DFT results

Pb2CaMoO6 (space group Fm-3m) was studied in PBE+U, where its V/N equals 14.6 Å³ per atom.
Within revTPSS, Ta3VC4 (space group Pmmm) is found to have a near-Fermi-level density of states (DOS, window half-width ≈ 0.2 eV) of 0.386 states/eV per atom.
Within PET-OMAD-S (machine-learned potential), HgZnSe2 (space group R3m) (remark: without LO-TO splitting) is found to have an ω_max(Γ) of 208 cm-1.
chalcopyrite ZnGeAs2 (space group I-42d) was studied in PET-OMat-S (machine-learned potential), where its K_0 equals 57 GPa.
InNiAu2Sn2 (space group Immm) was studied in GGA-PBEsol, where its V/N equals 19.2 Å³ per atom.
Within TPSS, CdHgS2 (space group P3m1) (33% unlike-species pairs, P3m1 ordering) (remark: doubtful: it includes the strain energy of another functional's geometry) is found to have a ΔE_f of -0.34 eV atom⁻¹.
Within GGA-PBE, NbWCN (space group Pmm2) is found to have a maximum first-shell bond length around niobium of 2.260 angstrom.
Within r²SCAN, Sc3CdB (space group Pm-3m) (at 6 GPa) is found to have a cell length a of 4.600 angstrom, a crystal density of 4.403 g/cm3, a mean NN distance of 2.491 angstrom and a mean distance between the cadmium site and the 12 closest atoms of 3.253 angstrom.
3R-CuInO2 (+0.75% (0001) biaxial strain) was studied in PET-OMAD-S (machine-learned potential), where its lowest zone-center optical phonon frequency (negative if imaginary) equals 117.3 cm-1.
Within TPSS, rock-salt TbSe (space group Fm-3m) is found to have a magnetic moment of 2.81 Bohr magnetons per atom.
Within GGA-PBEsol, NiFe (space group P4mm) (remark: doubtful: it includes the strain energy of another functional's geometry) is found to have a ΔE_f of -0.02 eV atom⁻¹.
Within SevenNet-l3i5+D3(BJ) (machine-learned potential), 2H-SiC (space group P63mc) (started as wurtzite) is found to have a ΔE_f of -0.31 eV atom⁻¹. In the lab, SiC (cubic, beta, F-43m) shows a formation enthalpy of -65.3 kJ/mol (298.15 K).
InB2N2Sb (space group Cm) was studied in PET-OMAD-S (machine-learned potential), where its V/N equals 20.8 Å³ per atom.
Within GGA-PBEsol, Hf3SnO8 (space group Amm2) is found to have an electron band mass of 0.52 m_0.
Within PET-OMat-S (machine-learned potential), wurtzite AlN (space group P63mc) is found to have a V/N of 10.6 Å³ per atom. Experimentally, AlN (P63mc) has a volume of 10.43 Å³/atom (diffraction).
Within rSCAN, BaPb (space group Cmcm) (-1.6% (001) biaxial strain) (remark: doubtful) is found to have a near-Fermi-level density of states (DOS, window half-width ≈ 0.2 eV) of 0.334 states/eV per atom.
Al4Se3S (space group P3m1) was studied in PBE+D2, where its electron band mass equals 0.77 m_0.
montroydite (HgO) (space group Pnma) was studied in PBE+D4, where its ΔE_f equals -0.33 eV atom⁻¹. When it is measured, the formation enthalpy is -90.46 kJ/mol (yellow, 298 K).
wurtzite InP (space group P63mc) was studied in PET-OMat-S (machine-learned potential), where its lowest zone-center optical phonon frequency (negative if imaginary) equals 52.82 cm-1.
ZnGeN2 (space group R3m) (+0.75% shear strain between [11-20] and [1-100]) was studied in GGA-PBE, where its strain energy per atom equals 0.151 meV/atom and its shear stress σ_s equals 0.570 GPa.
Within Stillinger-Weber (force field), CdZnS2 (space group P3m1) is found to have a V/N of 22.1 Å³ per atom.
Within GGA-PBEsol, TiSiO4 (space group F-43m) (relaxed from F-43m) is found to have a Poisson's ratio (Hill) of 0.397, a polycrystalline longitudinal sound velocity of 8.935 km s⁻¹, an isotropic aggregate V_S of 3.689 km s⁻¹ and an elastic-constant Debye temperature T_D of 453.3 K.
Within PET-OMat-S (machine-learned potential), HfZrSi2O8 (space group C222) is found to have a V/N of 11.6 Å³ per atom.
Within r²SCAN, a sheet of WSSe (+2% uniaxial strain along the shortest lattice vector) is found to have a strain energy per atom of 4.763 meV/atom and a σ_2D (uniaxial, tensile positive) of 2.499 N/m.